- rock-salt TmTe (Fm-3m), 4f electrons in the valence, on the r2SCAN+U structure: PBE0 computed band gap 1.24 eV; vs measured: band gap = 0.35 eV
- monoclinic B2S3 (P21/c): MACE-MPA-0 (a learned potential that was trained on PBE), at its own relaxed structure and not DFT's energy of formation -0.43 eV/atom; vs measured: formation enthalpy = -60.4 kcal/mol (298.15 K, crystalline)
- BaMnO3 (P63mc): vdW-DF-cx energy of formation -2.49 eV/atom
- pyrite-type SiP2 (Pa-3): hybrid DFT (HSE06) computed band gap 0.00 eV; vs measured: SiP2 (Pnma): optical gap = 2.06 eV (5.5 K, A-exciton photoluminescence)
- corundum-type chromium(III) oxide: B3LYP computed band gap 4.60 eV; vs measured: band gap = 3.3 eV (crystalline)
- Ni2ZrSn (Fm-3m): vdW-DF2 lattice constant a 6.471 Å; vs measured: a = 6.266 Å (diffraction)
- InSb₂Se₄Br (No. 12): AM05 energy of formation -0.41 eV/atom
- rhombohedral antimony(III) telluride, structure from r2SCAN with the rVV10 vdW correction: DFT (r2SCAN) (remark: on the structure from r²SCAN+rVV10, of the electrons alone, at long wavelengths) refractive index 6.18, birefringence 1.62; vs measured: refractive index = 9 (trigonal)
- YbCl₂ (ytterbium(II) chloride) (No. 61): B3LYP energy of formation -2.56 eV/atom; vs measured: formation enthalpy = -191.1 kcal/mol (298 K)
- α-quartz-type gallium orthoarsenate (No. 152): r2SCANh, Reuss's bound, as under hydrostatic pressure bulk modulus 36 GPa
- B19 TiPd (No. 51): revTPSS net moment 0.00 μB/atom
- monoclinic arsenic tritelluride: OFR2 volume 28.5 Å³/atom; vs measured: volume = 28.25 Å³/atom (diffraction)